Simulation summary

| crystal | space group | functional | phonon-limited resistivity at 300 K [μΩ cm] | experimental value |
|---|---|---|---|---|
| ReB2-type tungsten diboride | P63/mmc | DFT (PBEsol) | 10 | - |
| MgRh2Tl | Fm-3m | DFT (PBEsol) | 5 | - |
| LaAl2Ge2 | P-3m1 | DFT (PBEsol) | 22 | - |
| BaPd3Tl2 | P6mm | DFT (r2SCAN) | 13 | - |
| LuRu | Pm-3m | DFT (PBEsol) | 9 | - |
| NaPd2Zn3 | P6/mmm | DFT (PBEsol) | 7 | - |
| Ca3Co4Si4 | I-43m | DFT (PBEsol) | 71 | - |
| LiPd2In | I4/mmm | DFT (PBEsol) | 4 | - |
| CaTaB4 | P6/mmm | DFT (r2SCAN) | 19 | - |
| NbAs | P-6m2 | DFT (r2SCAN) | 26 | NbAs (I41md): resistivity 281 μΩ cm (polycrystal, 300 K, four-probe) |
| Ni3In2S2 | R-3m | DFT (r2SCAN) | 25 | - |
| CaRh2Ge2 | I4/mmm | DFT (PBEsol) | 13 | - |